crystal & symmetry & case & method & result & observed \\
\hline
CdY$_2$Zn$_2$ & P4/mbm & at the lattice parameters of Y$_2$Zn$_2$In & HSEsol & theoretical E$_g$ 0.00 eV & - \\
C$_2$CsPdRb & P3m1 & - & MS0 & atomic volume 28.7 Å³ per atom & - \\
Ba$_2$GdO$_6$Sb & Fm$\bar{3}$m & - & DFT (PBEsol) & density 7.127 g/cm3; avg. NN distance r$_{NN}$ 2.219 Å; a 8.460 Å; ⟨d$_{NN}$⟩ (Gd site, 6-fold coordination) 2.234 Å & density = 7.054 g/cm³, a = 8.475 Å (295 K, powder X-ray Rietveld refinement) \\
Co$_6$IrTa & P4/mmm & - & SOGGA & atomic volume 11.3 Å³ per atom & - \\
C2H4Bi4 & Cc & - & rVV10 & softest optical mode frequency at q = 0 (negative if unstable) 16.43 cm-1 & - \\
BaO$_5$Ti$_2$ & Pnma & +1.5% biaxial strain parallel to (100) & DFT (PBEsol) & atomic volume 13.7 Å³ per atom & unstrained BaO5Ti2 (C2): volume = 12.70 Å³/atom (293 K, diffraction) \\
ScPtCuAl & F-43m & - & DFT (r2SCAN) & density 8.928 g/cm3; avg. NN distance r$_{NN}$ 2.713 Å; a 6.265 Å; ⟨d$_{NN}$⟩ (Al site, 8-fold coordination) 2.713 Å & - \\
BrCa$_2$NiO$_3$ & P4/nmm & - & rVV10 & atomic volume 15.2 Å³ per atom & - \\